Computed values

compound	space group	case	experimental value	functional	remark	result
α-LiAlO2	R-3m	+1.6% uniaxial strain along [1-100]	-	GW (G0W0 from PBE)	-	calculated band gap 8.66 eV
Pt6CuAl	P4/mmm	-	-	EAM (force field)	-	shear modulus (Hill average) 67.77 GPa; Young's modulus (Hill average) 186.6 GPa; elastic constant C11 322.0 GPa; elastic constant C12 223.1 GPa; elastic constant C13 221.1 GPa; elastic constant C33 302.9 GPa
TaSi	Fm3̄m	-	-	GGA-PBEsol	-	density of states within about 0.2 eV of the Fermi level 0.577 states/eV per atom; mean Fermi velocity 6.556 10⁵ m/s
Ba₂TiNbO₆	P4/mmm	7.5 GPa	-	MACE-MPA-0 (machine-learned potential)	-	lowest optical phonon at the zone centre (negative if imaginary) 99.85 cm⁻¹
InLiO	P4̄2m	-	-	GGA-PBEsol	-	density 4.663 g/cm³; mean distance to the nearest neighbour 1.992 Å; lattice constant a 4.799 Å; lattice constant c 8.521 Å; mean distance from the Li site to its 2 nearest neighbours 1.846 Å
InGa₂As₃	P3m1	-	-	HSE03	-	calculated smallest direct gap 0.493 eV
Ti3Al3C5	P63/mmc	-	-	PET-OMAD-S (machine-learned potential)	without LO-TO splitting	top optical phonon 932 cm⁻¹
Sn₂Ge₂SeS₂Te	P1	-	-	WC	-	hole mass (harmonic mean over directions) 0.728 m_e
C15 HfMo₂	-	-	volume 17.97 Å³/atom (diffraction)	SevenNet-l3i5 (machine-learned potential)	-	volume 18.2 Å³ per atom
barium indium niobate	P4/mmm	12 GPa	-	PET-OMat-S (machine-learned potential)	-	volume 13.9 Å³ per atom
ordered MoS₁.₅Te₀.₅	-	2D sheet, isotropic in-plane strain of +1.5%	-	GLLB-SC	-	hole mass (harmonic mean over directions) 2.620 m_e
TaNb2N3	P-6m2	-	-	revTPSS	-	density of states within about 0.2 eV of the Fermi level 0.090 states/eV per atom
ordered Ge₀.₇₅Si₀.₂₅O₂	Cmmm	ε_biax = +1.5% in the (001) plane, all other strains zero	-	PET-OMAD-S (machine-learned potential)	-	energy relative to the unstrained cell 5.737 meV/atom; mean in-plane stress, positive in tension 6.499 GPa
InB2N2Sb	Cm	-	-	GGA-PBEsol	-	density of states within about 0.4 eV of the Fermi level 0.133 states/eV per atom
Mg₃Sn₃S₅Se	P3m1	-	-	PET-OMAD-S (machine-learned potential)	-	energy of formation -0.91 eV per atom
SrBiMnO4	C2	-	-	PBE+U	-	energy of formation -2.14 eV per atom
TiSnSe₄	-	2D sheet, isotropic in-plane strain of +4%	-	rSCAN	-	calculated band gap 0.00 eV
Zr₄TaC₅	I4/mmm	-	-	DFT-LDA	-	density of states within about 0.2 eV of the Fermi level 0.206 states/eV per atom
CSi11	R3	-	-	DFT-LDA	-	bulk modulus 106 GPa
zinc-blende boron monophosphide	F4̄3m	uniaxial [111] strain of -4.5%, laterally clamped	-	PET-OMat-S (machine-learned potential)	-	energy relative to the unstrained cell 30.46 meV/atom; uniaxial stress, positive in tension -19.02 GPa
nickel	-	-	volume 10.94 Å³/atom (293 K, diffraction)	revPBE	-	volume 11.1 Å³ per atom
Al3InN4	P-43m	-	-	rev-vdW-DF2	-	calculated smallest direct gap 2.435 eV
rock-salt titanium(IV) carbide	Fm3̄m	4 GPa	TiC (Fm-3m) at ambient pressure: volume 10.13 Å³/atom (diffraction)	DFT-LDA	-	volume 9.5 Å³ per atom
Ga₅AlN₆	Cm	-	-	GFN1-xTB (tight binding)	-	lowest optical phonon at the zone centre (negative if imaginary) 96.40 cm⁻¹
CSi₂	Imma	3 GPa	-	GFN1-xTB (tight binding)	-	volume 13.2 Å³ per atom
pyrite-type CdSe₂	Pa3̄	-	-	PET-OMat-S (machine-learned potential)	-	energy of formation -0.34 eV per atom
ScIn₂P₂Bi	P6̄m2	-	-	GGA-PBE	-	density of states within about 0.2 eV of the Fermi level 0.599 states/eV per atom
CoNiSi₄	R3̄m	biaxially strained by +1% in the (101̄0) plane	-	GGA-PBE	-	lattice constant a 3.789 Å; lattice constant c 37.77 Å; density 4.835 g/cm³; mean distance to the nearest neighbour 2.309 Å; shortest distance from Co to its first shell of neighbours 2.281 Å; longest distance from Co to its first shell of neighbours 2.353 Å
InAlAsSb	R3m	-	-	PET-OMat-S (machine-learned potential)	-	volume 29.7 Å³ per atom
ordered AlP₀.₆As₀.₄	R3m	in the unit cell of Ga₅P₃As₂	-	GGA-PBEsol	-	hole mass (harmonic mean over directions) 0.348 m_e
Mg₂CdHg₂Te₅	I4̄m2	biaxially strained by -3% in the (110) plane	-	GGA-PBE	-	calculated smallest direct gap 0.596 eV
TiSn3S8	R-3m	+2.25% biaxial strain in the (0001) plane	-	GGA-PBEsol	-	lattice constant a 7.488 Å; lattice constant c 17.03 Å; density 3.979 g/cm³; mean distance to the nearest neighbour 2.503 Å; shortest distance from Sn to its first shell of neighbours 2.579 Å; longest distance from Sn to its first shell of neighbours 2.594 Å